Calculated properties

PET-OMAD-S (machine-learned potential) gives hcp Cd in P6_3/mmc, #194 (+0.75% biaxial strain in the (10-10) plane) a volume of 21.1 Å³ per atom. Experimentally, unstrained Cd (P63/mmc) has a volume of 21.59 Å³/atom (diffraction).

rigid-ion Morse (force field) gives ordered Mg0.5Zn0.5O in P3m1, #156 (-1% biaxial strain in the (0001) plane) a volume of 11.8 Å³ per atom.

MACE-MPA-0 (machine-learned potential) predicts that Mo2CGe in P6_3/mmc, #194 has a volume of 12.8 Å³ per atom.

PBE+D3 predicts that Na3As-type Li3P (+0.5% biaxial strain in the (11-20) plane) has a volume of 14.3 Å³ per atom. As measured, unstrained Li3P (P63/mmc) has a volume of 14.63 Å³/atom (167 K, diffraction).

r2SCAN gives sodium mercury oxide (Na2HgO2) in I4/mmm, #139 (-3% biaxial strain in the (001) plane) a volume of 14.4 Å³ per atom. Experimentally, unstrained Na2HgO2 (I4/mmm) has a volume of 15.49 Å³/atom (diffraction).

vdW-DF-cx predicts that vanadium nitride (VN) in P-62m, #189 has a volume of 9.1 Å³ per atom. Measurements on VN (Fm-3m) find a volume of 8.79 Å³/atom (diffraction).

r2SCAN predicts that δ-AuSn in P63/mmc has a volume of 23.0 Å³ per atom. As measured, it has a volume of 22.35 Å³/atom (diffraction).

PBEsol predicts that platinum silicide (Pt2Si) in I4/mmm, #139 (+0.75% uniaxial strain along [100]) has a volume of 15.3 Å³ per atom. As measured, unstrained Pt2Si (I4/mmm) has a volume of 15.49 Å³/atom (diffraction).

PBEsol predicts that In3PSb2 in Imm2, #44 has a volume of 31.3 Å³ per atom.

r2SCAN predicts that CaCN2 in R-3m, #166 (at 4 GPa) has a volume of 13.8 Å³ per atom. Experiment gives CaCN2 (R-3m) at ambient pressure a volume of 14.54 Å³/atom (diffraction).

r2SCAN gives Ti2AlN MAX phase a volume of 13.1 Å³ per atom.

PBEsol+D3(BJ) gives ordered Ga0.5Al0.5Sb in P-4m2, #115 a volume of 28.1 Å³ per atom.